* Mn2Co3Ge (R-3m): r2SCAN meta-GGA volume 12.9 Å³ per atom
* ordered InGe₀.₅Si₀.₅O₃ (P312), temperature: 300, carriers: holes, doping: 19: r2SCAN's bands with HSE06's correction to the gap (with spin-orbit coupling) calculated band gap with spin-orbit coupling 3.88 eV
* Si3N4 (Pnma): time-dependent r2SCAN main peak of electron energy loss by TDDFT 24.4 eV
* LuCr₂Ga (Fm3̄m): r2SCAN+rVV10 volume 17.1 Å³ per atom
* La3DyC8 (P4/mmm): r2SCAN meta-GGA (remark: 4f moments left out) net magnetic moment 0.00 μB per atom
* BaMg₂RhH₈ (Pmmm), wavelength: 633, thickness: 10: GGA-PBEsol least plasma energy over polarisations 3.32 eV, width of the clear window above the lowest plasmon 0.77 eV, reflectance at 633 nm 12 %, plasmonic quality −ε1/ε2 at 633 nm 0.00, lightness L* 30, redness a* 16
* chalcopyrite CuGaS2 (I-42d): the Wannier-Mott model (on r2SCAN's masses and permittivity) radius of the exciton by the Wannier-Mott model 31.3 Å, binding energy of the exciton by the Wannier-Mott model 0.031 eV
* Cu₈P₄H (P4mm), without spin polarization: r2SCAN meta-GGA density 6.29 g/cm³, cohesive energy 3.64 eV/atom, states at Fermi level 0.32 per eV per atom
* MgHf2Mo (Fm-3m): GGA-PBEsol formation energy 0.08 eV per atom
* 2H delafossite copper indium oxide: HSE06 hybrid DFT calculated least direct gap 2.63 eV
* LaBr2 (I4/mmm): r2SCAN meta-GGA resistivity at 300 K 47.2 μΩ cm
* CsPbF₃ (cesium lead fluoride) (P1): r2SCAN+rVV10 density 6.06 g/cm³, cohesive energy 4.04 eV/atom [lab value: CsPbF3 (Pm-3m): density 6 g/cm³]
* YAlSn₂ (P4/mmm): GGA-PBEsol density 6.38 g/cm³, states at Fermi level 0.44 per eV per atom
* RbAu3S2 (P-3m1): r2SCAN meta-GGA electronic permittivity by r2SCAN 5.94
* Mn₂O₃ (manganese(III) oxide) (R3̄), double counting: following, kelvin: 600: PBEsol+DMFT at 600 K magnetic ions' share of the states at the poorer edge of the gap by DMFT, taken as 0 if there is no gap or a wide band sets it 46 %
* Nb₄RuSb₄ (I4/m): GGA-PBEsol volume 20.6 Å³ per atom
* CsSbSe₂ (P2₁/c): r2SCAN+rVV10 density 4.87 g/cm³, energy above competing phases -19 meV/atom, cohesive energy 3.09 eV/atom [lab value: density 4.92 g/cm³ (direct density measurement)]
* ThAl₃ (P6₃/mmc): PBEsol, quasi-harmonic to first order mean linear thermal expansion at 300 K by PBEsol 9.9 10⁻⁶/K, mean linear thermal expansion from 300 to 1000 K by PBEsol 10.6 10⁻⁶/K, mean Grüneisen parameter at 300 K by PBEsol 1.43
* TiRuB (P-62m): r2SCAN meta-GGA formation energy -0.82 eV per atom
* tetragonal potassium azide: r2SCAN+rVV10 calculated band gap 4.67 eV
* K₂PbP₄O₁₂ (I4̄): r2SCAN meta-GGA net magnetic moment 0.00 μB per atom
* Ba2NiTiO5 (P4/mmm), no spin: r2SCAN+rVV10 density 6.37 g/cm³, cohesive energy 6.00 eV/atom
* Pd₄Pt₅In₂Sn (P4/mmm): r2SCAN meta-GGA formation energy -0.46 eV per atom
* CdSO₄·H₂O (P2₁/c): r2SCAN+rVV10 volume 10.5 Å³ per atom
* δ-lithium aluminate: r2SCAN, of the electrons alone, at long wavelengths refractive index 1.732, birefringence 0.010 [lab value: LiAlO2 (orthorhombic, Pna21): refractive index 1.615 (at 589 nm, greatest principal value)]
* BaPH (R3m): r2SCAN meta-GGA formation energy -0.91 eV per atom
* Ag₃O (P3̄m1): r2SCAN meta-GGA density 9.44 g/cm³, energy above competing phases 126 meV/atom, cohesive energy 2.86 eV/atom, states at Fermi level 0.52 per eV per atom
* CaAuSb (P6₃/mmc): r2SCAN+rVV10 net magnetic moment 0.00 μB per atom
* SbSeI (antimony selenoiodide) (P3m1): r2SCAN+D4 volume 33.2 Å³ per atom [lab value: SbSeI (Pnma): volume 31.15 Å³/atom (diffraction)]
* HfSiTe (hafnium silicon telluride) (P3̄m1): rev-vdW-DF2 density 8.07 g/cm³, energy above competing phases 163 meV/atom, states at Fermi level 0.25 per eV per atom [lab value: HfSiTe (P4/nmm): density 8.47 g/cm³ (calculated from lattice parameters)]
* KPt2In6Ga3 (P6/mmm): r2SCAN meta-GGA density 8.04 g/cm³, cohesive energy 3.34 eV/atom, states at Fermi level 0.234 per eV per atom
* CuGaSi₂As₄ (I4̄): r2SCAN meta-GGA density 4.83 g/cm³, cohesive energy 3.65 eV/atom